Simulation summary

DFT-PBEsol predicts that MgTiNiCu in F-43m, no. 216 has a cell volume per atom of 13.7 Å³/atom.

DFT-PBEsol predicts that InAl3P2As2 in R3m (+1% biaxial strain in the (0001) plane) has a calculated smallest direct gap of 1.533 eV.

DFT-PBEsol gives Zr<sub>4</sub>WCr in P4/mmm, no. 123 (in the Ta<sub>4</sub>WCr lattice) a DOS within ~0.2 eV of E<sub>F</sub> of 1.305 states/eV per atom, a spin polarisation near the Fermi level of -3.50 % and a highest spin moment of any atom of 0.572 Bohr magnetons.

DFT-HSE06 gives FeCo<sub>2</sub>PdN in P4/mmm, no. 123 (sheared by +2.25% between the [110] and [001] axes) a lowest zone-centre optic mode frequency (negative when imaginary) of 153.0 cm^-1.

DFT-PBEsol predicts that ordered Sn<sub>0.25</sub>Si<sub>0.75</sub> in Imm2, no. 44 (remark: without LO-TO splitting) has a highest phonon wavenumber at q = 0 (without LO–TO splitting) of 461 cm^-1.

HISS gives Y<sub>3</sub>Cu<sub>2</sub>PdIn<sub>3</sub> in P-62m, no. 189 a θ<sub>D</sub> from the mean sound velocity of 280.9 K.

MACE-MPA-0 (machine-learned potential) gives CaTiNi<sub>2</sub> in P4/mmm, no. 123 a formation energy per atom of -0.25 eV/atom.

DFT-PBEsol gives MoIr<sub>2</sub>Cu in P4/mmm, no. 123 an elastic stiffness c13 of 227.9 GPa, an elastic stiffness c33 of 360.2 GPa, an elastic stiffness c44 of 168.1 GPa, an unscreened plasma energy averaged over polarisation directions of 7.366 eV, a bare in-plane plasma frequency ω<sub>p</sub>,ab of 7.807 eV and a bare c-axis plasma frequency ω<sub>p</sub>,c of 6.393 eV.

DFT-PBEsol predicts that HgCdC4N4S4 in I-4 (+3% uniaxial strain along [100]) (remark: without LO-TO splitting) has a highest phonon wavenumber at q = 0 (without LO–TO splitting) of 2160 cm^-1. Experimentally, unstrained HgCdC4N4S4 (I-4) has a highest zone-centre phonon of 2120 cm⁻¹ (FTIR absorption).

LAK predicts that Ti3Mo3Ge2Si in P-62m (-2% uniaxial strain along [0001]) has a DOS within ~0.2 eV of E<sub>F</sub> of 0.686 states/eV per atom, a strain energy per atom of 4.325 meV atom⁻¹ and an axial stress under uniaxial loading (tensile positive) of -4.305 GPa.

DFT-r2SCAN gives ordered SrAl<sub>3.5</sub>Ga<sub>0.5</sub>S<sub>7</sub> in P1, no. 1 (remark: doubtful) a hole effective mass (harmonic mean over directions) of 1.081 m0.

DFT-PBEsol gives wurtzite ZnO (-0.5% uniaxial strain parallel to [1-100]) (remark: without LO-TO splitting) a highest phonon wavenumber at q = 0 (without LO–TO splitting) of 532 cm^-1. Experimentally, ZnO (P63mc) has a highest zone-centre phonon of 552 cm⁻¹ (the silent B1 mode, at 10 K, by inelastic neutron scattering, on a single crystal).

PET-OMat-S (machine-learned potential) gives Ti<sub>4</sub>RuCu in P4/mmm, no. 123 a cell volume per atom of 15.4 Å³/atom.

GAM predicts that Mg<sub>6</sub>Se<sub>2</sub>TeS<sub>3</sub> in P1, no. 1 has a cell volume per atom of 26.2 Å³/atom.

DFT-PBEsol gives ordered Cd<sub>0.75</sub>Zn<sub>0.25</sub>Se<sub>0.25</sub>Te<sub>0.75</sub> in Pmm2, no. 25 a hole effective mass (harmonic mean over directions) of 0.148 m0, a Voigt–Reuss–Hill shear modulus of 16.41 GPa, a polycrystalline Young's modulus (Hill) of 43.99 GPa, a polycrystalline Poisson's ratio ν (Hill average) of 0.340 and a longitudinal sound speed in the polycrystalline material of 3.421 km s⁻¹.

PET-OMAD-S (machine-learned potential) predicts that rock-salt HfN in Fm-3m (+3.6% shear strain between [001] and [110]) has a strain energy per atom of 5.456 meV atom⁻¹ and a tangential stress of 4.083 GPa.

GAM predicts that Ra2PdO3 in Immm has a cell volume per atom of 20.1 Å³/atom.

PET-OMat-S (machine-learned potential) gives Li2CrOBr5 in Cm a cell volume per atom of 28.8 Å³/atom.

r2SCAN+SOC gives BiMoN<sub>3</sub> in Pmc2<sub>1</sub>, no. 26 a cell volume per atom of 14.3 Å³/atom.

DFT-PBEsol gives Ge<sub>4</sub>PbC<sub>3</sub> in P3m1, no. 156 (in the Ge<sub>4</sub>SnC<sub>3</sub> lattice) (remark: without LO-TO splitting) a highest phonon wavenumber at q = 0 (without LO–TO splitting) of 838 cm^-1.

GFN1-xTB (tight binding) predicts that ordered W<sub>0.75</sub>Mo<sub>0.25</sub>S<sub>1.25</sub>Se<sub>0.75</sub> in P3m1, no. 156 (+0.8% uniaxial strain parallel to [11-20]) (remark: doubtful: it relaxed to a cell whose proportions differ from the given one's by over 8%) has a cell volume per atom of 17.9 Å³/atom.

WC gives Cs<sub>2</sub>ZnCl<sub>2</sub>Br<sub>2</sub> in I4/mmm, no. 139 (remark: without LO-TO splitting) a highest phonon wavenumber at q = 0 (without LO–TO splitting) of 186 cm^-1.

TASK gives WCr<sub>2</sub>O<sub>8</sub> in P-3m1, no. 164 (in the WMo<sub>2</sub>O<sub>8</sub> lattice) a DOS within ~0.4 eV of E<sub>F</sub> of 0.345 states/eV per atom.

MACE-MPA-0 (machine-learned potential) gives MnZnSe<sub>2</sub> in R-3m, no. 166 (remark: not the ground state) a cell volume per atom of 19.9 Å³/atom.

DFT (LDA) gives HfNbSnS<sub>6</sub> in R3, no. 146 a DOS within ~0.2 eV of E<sub>F</sub> of 0.238 states/eV per atom.

BEEF-vdW predicts that LaLuInF<sub>7</sub> in Amm2, no. 38 has an electron effective mass m* of 1.22 m0.

DFT-PBEsol gives Ba<sub>2</sub>CuO<sub>2</sub>F in R-3m, no. 166 (+2% biaxial strain in (0001), no Poisson relaxation) a lowest zone-centre optic mode frequency (negative when imaginary) of 42.50 cm^-1, a mean high-frequency relative permittivity of 3.660, a long-wavelength index of refraction (isotropic average) of 1.913 and a double refraction (n<sub>e</sub> − n<sub>o</sub>) of -0.134.

PET-OMAD-S (machine-learned potential) gives HfTeH<sub>2</sub> in R3m, no. 160 a cell volume per atom of 13.3 Å³/atom.

DFT-HSE06 predicts that SrNiCu<sub>2</sub> in R3m, no. 160 has a lowest zone-centre optic mode frequency (negative when imaginary) of 62.99 cm^-1.

DFT-r2SCAN predicts that ordered In<sub>0.5</sub>Ga<sub>0.25</sub>Al<sub>0.25</sub>Se in C2, no. 5 ((001) plane strained biaxially by +4.5%) (remark: doubtful: two programs disagree under PBEsol) has a cell volume per atom of 28.4 Å³/atom.

DFT-PBEsol gives Ta<sub>4</sub>Rh<sub>3</sub> in P6/mmm, no. 191 a cell volume per atom of 15.9 Å³/atom.

DFT-r2SCAN predicts that ordered LiBa<sub>0.5</sub>Sr<sub>0.5</sub>P in P-3m1, no. 164 has a hole effective mass (harmonic mean over directions) of 0.345 m0.